DFT results

1. EuBPO₅ (P3₁21, #152): r²SCAN volume 11.6 Å³/atom
2. α-MnSO₄: r2SCAN+U volume 12.1 Å³/atom; vs expt.: volume 12.09 Å³/atom (diffraction)
3. Ba2CrSbO6 (R3m): r²SCAN volume 13.9 Å³/atom
4. PbLiF₃ (R3c, #161): r2SCAN+rVV10 volume 11.9 Å³/atom
5. AlKSeS (Cc, #9): GGA-PBE volume 27.8 Å³/atom
6. LaSbF8 (Cccm): r²SCAN volume 17.8 Å³/atom
7. Fe₅LiO₈ (R3̄m, #166): r2SCAN+U volume 10.3 Å³/atom; vs expt.: Fe5LiO8 (P4332): volume 10.28 Å³/atom (diffraction)
8. NaAsS₂ (P2₁/c, #14): GGA-PBE volume 24.7 Å³/atom; vs expt.: volume 23.13 Å³/atom (diffraction)
9. BeCo₂Si (P4/mmm, #123): r²SCAN volume 9.4 Å³/atom
10. β-Ag₂Se: GGA-PBE volume 20.6 Å³/atom; vs expt.: volume 19.86 Å³/atom (290 K, diffraction)
11. Bi₃PbIrBr₂ (C2/m, #12): GGA-PBE volume 36.4 Å³/atom
12. MnClF (P2₁/c, #14): r2SCAN+U volume 17.2 Å³/atom
13. Cr₂CsF₅ (P6̄2m, #189): r2SCAN+U volume 17.4 Å³/atom
14. ZrScGe (Pnma, #62): r²SCAN volume 20.1 Å³/atom
15. Mn₃K₂S₄ (C222, #21): GGA-PBE volume 22.7 Å³/atom
16. BiNi₂Y₅ (I4/mcm, #140): r²SCAN volume 25.0 Å³/atom
17. WMnO₄ (I4₁/a, #88): r2SCAN+U volume 11.6 Å³/atom; vs expt.: WMnO4 (P2/c): volume 11.58 Å³/atom (diffraction)
18. Mn₄Cu₃DyO₁₂ (Im3̄, #204): r²SCAN volume 9.4 Å³/atom
19. Th₃SbN₃F₃ (R3m, #160): r2SCAN+rVV10 volume 18.2 Å³/atom
20. In₄CaCl₆ (P4/mnc, #128): r2SCAN+rVV10 volume 28.0 Å³/atom
21. Be₂Ti₅ZrN₂ (Amm2, #38): r²SCAN volume 13.1 Å³/atom
22. AlCu₂Hf₄ (Cmmm, #65): r²SCAN volume 17.8 Å³/atom
23. Ni₅Co₂La₂B₆ (C2/m, #12): GGA-PBE volume 11.8 Å³/atom
24. Fe₃Li₅Si₂O₁₀ (C2, #5): r2SCAN+U volume 8.5 Å³/atom
25. V₂Li₃O₅ (Fddd, #70): r2SCAN+U volume 8.7 Å³/atom
26. Tc₂UB₆ (R3̄m, #166): r²SCAN volume 9.5 Å³/atom
27. Rb2CuBi (Cmcm): HSEsol volume 36.9 Å³/atom
28. Mn3Ta6O11 (P-3m1): r2SCAN+U volume 12.2 Å³/atom
29. NbAl4 (Cmcm): r²SCAN volume 15.9 Å³/atom
30. K2PtH4 (P4/mmm): r²SCAN volume 17.9 Å³/atom
31. MgBaSiO₄ (P6₃, #173): r²SCAN volume 15.1 Å³/atom
32. Ir₄RhCo₂Fe (I4/mmm, #139): r²SCAN volume 13.2 Å³/atom